* Ag₂CdSiSe₂S₂ (Fmm2, No. 42): HSE calculated band gap 1.54 eV
* Rb₂AuAs (Cmcm, No. 63): r²SCAN+rVV10 distance to the next valence band 0.67 eV
* YSI (Pmmn, No. 59): r²SCAN+rVV10 shifted to the HSE06 gap onset of direct absorption at 1 per μm 3.78 eV, calculated onset above band gap 0.26 eV, onset of direct absorption at 10 per μm 3.96 eV, direct absorption at 589 nm 0.00 per μm, efficiency of an ideal solar cell 0.5 μm thick by direct absorption 0.3 %
* AgAlCr₄Se₈ (F4̄3m, No. 216): r²SCAN magnetisation 0.46 T
* La2Ag5Zn5 (Pmmm): r²SCAN states at the Fermi level 0.50 per eV per atom
* 3R-CuRhO₂: HSE calculated band gap 2.25 eV; vs experiment: optical gap = 1.9 eV (roughly, at an unstated temperature, by diffuse reflectance, on a powder)
* Sr₃Bi₂V₃O₁₄ (P1̄, No. 2): r²SCAN states at Fermi level with spin-orbit coupling 0.21 per eV per atom
* BaPt₅Ga₃ (Cmcm, No. 63): r²SCAN volume 18.9 Å³/atom